Computed values

compound & space group & theory & cell volume per atom [Å^3/atom] & lab value \\
\hline
Ca9 Ge12 In10 O48 & F222 & r²SCAN & 13 & - \\
Mn2TaN3 & Cmc21 & r²SCAN & 13 & - \\
Hf2 In1 O12 Rb4 Sb1 Zr1 & P3m1 & r²SCAN & 14 & - \\
SiAs2Te4 & P42/m & r²SCAN+rVV10 & 34 & - \\
ScHfN$_{2}$ (scandium hafnium nitride) & R$\bar{3}$m & GGA-PBEsol & 11 & - \\
Rb3VO4 & Pnma & r²SCAN & 20 & - \\
LiTcO4 & Cmcm & r²SCAN & 13 & - \\
intermetallic Mn$_{9}$Ag$_{2}$Al$_{5}$ & P4/mmm & r²SCAN & 15 & - \\
HfO$_{2}$ (hafnium oxide) & Pca2$_{1}$ & r²SCAN & 11 & HfO2 (P21/c): volume 11.53 Å³/atom (diffraction) \\
C41 Si39 & C2 & r²SCAN & 10 & - \\
Ba$_{2}$LaTaO$_{6}$ (barium lanthanum tantalum oxide) & P2$_{1}$/c & HSE & 16 & - \\
Ge1 Sc1 Se1 & P$\bar{3}$m1 & HSE06+D3 & 22 & - \\
SmCuO$_{2}$ (samarium copper oxide) & R$\bar{3}$m & r²SCAN & 16 & volume 16.51 Å³/atom (diffraction) \\
intermetallic MgPd$_{6}$In$_{5}$ & Cmmm & r²SCAN & 17 & - \\
intermetallic Sc$_{5}$AgIn$_{2}$ & Cmmm & r²SCAN & 23 & - \\
F1 Nb3 O7 & Cmmm & r²SCAN+rVV10 & 12 & - \\